Simulation summary

Q: What does r2SCAN give for tetragonal Be2MgHgSe4 (I-4, #82) (fixed Be2CdHgSe4 cell)?
A: The calculated minimum vertical band gap is 2.016 eV.

Q: What does PBEsol give for orthorhombic Cs2AgTaSe4 (Fddd, #70) (-1% axial strain in the [010] direction)?
A: The calculated minimum vertical band gap is 2.240 eV.

Task: estimate the M06-2X result for trigonal Hg3SSe2 (P3m1, #156) (fixed Cd3SSe2 cell).
Answer: calculated minimum vertical band gap 2.469 eV

Q: What does DD-r2SCANH give for gamma-magnesium orthogermanate (+3.6% axial strain along [001] at fixed cross-section)?
A: The calculated minimum vertical band gap is 6.480 eV.
In experiments on Mg2GeO4 (spinel, Fd-3m), the optical gap is 5.1 eV (film, spectroscopic ellipsometry).

Q: What does evGW@r2SCAN give for tetragonal Ba3In2O5Se (P4/mmm, #123)?
A: The calculated minimum vertical band gap is 2.266 eV.

Q: What does B3PW91 give for alpha-lead monoxide (+3% (110) biaxial strain, out-of-plane dimension fixed)?
A: The calculated minimum vertical band gap is 3.423 eV.
In experiments on unstrained PbO (P4/nmm), the smallest direct gap is 2.84 eV (300 K, optical absorption).

Task: estimate the GW (G0W0@r2SCAN) result for tetragonal MgZn3S4 (P-4m2, #115) (fixed CdZn3S4 cell).
Answer: calculated minimum vertical band gap 3.787 eV
Experiment gives Zn0.75Mg0.25S (alloy, P63mc) a band gap of 3.95 eV (film, 300 K, optical transmission).

Task: estimate the LDA result for tetragonal K4GaBr5 (I4, #79).
Answer: calculated minimum vertical band gap 3.051 eV

Task: estimate the HSE06 result for tetragonal Cd2Zn3Te5 (I-4m2, #119).
Answer: calculated minimum vertical band gap 1.842 eV
In experiments on Cd0.4Zn0.6Te (alloy, zincblende, F-43m), the optical gap is 1.7 eV (film, direct, thermally evaporated, annealed at 400 C in Ar, UV-VIS-NIR spectroscopy).

Task: estimate the HSE06 result for KLiCdSe2 (I-4m2).
Answer: calculated minimum vertical band gap 2.359 eV

Q: What does DD-RSH-CAM give for NaCl-type calcium selenide (+1% axial strain in the [111] direction)?
A: The calculated minimum vertical band gap is 4.539 eV.
In experiments on unstrained CaSe (Fm-3m), the smallest direct gap is 4.9 eV (at an unstated temperature).

Task: estimate the GW (G0W0@HSE06) result for orthorhombic InSbSe3 (Cmc2_1, #36) (+3% axial strain in the [100] direction).
Answer: calculated minimum vertical band gap 1.467 eV
As measured, unstrained InSbSe3 (Pnma) has a band gap of 0.92 eV (optical measurement).